Computed values

We ran DFT (r2SCAN) on MnFeGe (space group P63/mmc) (at 6 GPa) (remark: doubtful) and found that its volume is 12.7 Å³/atom.

When trigonal Sn2MoS2Se4 (space group P3m1, #156) is calculated with rev-vdW-DF2, the volume is 23.1 Å³/atom.

As measured, unstrained SnSb2Te4 (R-3m) has a volume of 31.94 Å³/atom (diffraction). We ran r2SCAN+rVV10 on rhombohedral SnSb2Te4 (space group R-3m, #166) (+1.5% [1-100] uniaxial strain) and found that its volume is 32.8 Å³/atom.

Experimentally, unstrained TiB (Pnma) has a volume of 10.67 Å³/atom (diffraction). We ran hybrid DFT (HSE06) on orthorhombic titanium monoboride (space group Pnma, #62) (+1.5% [100] uniaxial strain) and found that its volume is 10.6 Å³/atom.

When rhombohedral In7P6Sb (space group R3m, #160) is calculated with GFN1-xTB (tight binding), the volume is 27.5 Å³/atom.

When rhombohedral barium sodium antimonide (BaNa6Sb) (space group R-3m, #166) is calculated with DFT (r2SCAN), the volume is 37.4 Å³/atom.

In the lab, Gd3SbO3 (C2/m) at ambient pressure shows a volume of 19.30 Å³/atom (293 K, diffraction). We ran CHGNet 0.3.0 (machine-learned potential) on monoclinic Gd3SbO3 (space group C2/m, #12) (at 20 gigapascals) (remark: not the ground state) and found that its volume is 16.2 Å³/atom.

We ran TM on Co2Ru2GeSi (space group P4mm) (remark: doubtful) and found that its volume is 13.4 Å³/atom.